When the point defect B(Ge) (site 1 of 2) in monoclinic ordered Ge₁.₅Si₁.₅N₄ (C2) (1 out of 6) is calculated with SCAN, the computed widest gap near the Fermi level is 3.140 eV and the computed gap between filled and empty levels is 0.000 eV.
When a free-standing 2D crystal of monoclinic ordered W₀.₇₅Mo₀.₂₅S₀.₂₅Te₁.₇₅ (Pm) (layer count 1) is calculated with PBEsol (remark: doubtful: it includes the strain energy of another functional's geometry), the energy of formation is -0.18 eV/atom.
We ran PW91 on trigonal In₂AlP₂As (11-20) (P3m1) (film thickness 8.3 Å) and found that its ionization energy is 5.27 eV.
As measured, bulk ZrO2 (monoclinic, P21/c) has a smallest direct gap of 5.3 eV (electron energy loss spectroscopy). When the (010) surface of monoclinic ZrO2 (P21/c) (5.2 Å film) is calculated with HSE06@PBE, the computed smallest direct gap is 3.668 eV.
When rhombohedral K₂BiSbO₆ (R3) is calculated with PBEsol, the computed band gap is 1.54 eV.
When a free-standing 2D crystal of rhombohedral ScCl₃ (R-3) (layer count 1) is calculated with vdW-DF-C09, the mean electron mass is 2.30 m_e.
When the (111) surface of L12 Ni3Fe (Pm-3m) (4.0 Å film) is calculated with PET-OMat-S (machine-learned potential), the surface energy is 2.05 J/m2.
We ran HSE06@PBE on the neutral point defect V(Zn) (site 2 of 5) in orthorhombic ordered ZnS₀.₂Se₀.₆Te₀.₂ (Imm2) (supercell of 30 atoms) and found that its computed widest gap near the Fermi level is 1.346 eV and its computed gap between filled and empty levels is 1.346 eV.